Computed values

According to optB88-vdW, the (0 1 0) face of Ag2Cd in Immm (8.3-Å-thick slab) has a mean density of states in a window of roughly ±0.2 eV centred on EF of 0.366 states/eV per atom.
According to WC, scheelite-type potassium pertechnetate (remark: doubtful: it includes the strain energy of another functional's geometry) has a formation enthalpy of -1.73 eV per atom. When it is measured, the formation enthalpy is -1022 kJ/mol, or -1.766 eV/atom (assessed cycle from measured solution and combustion enthalpies).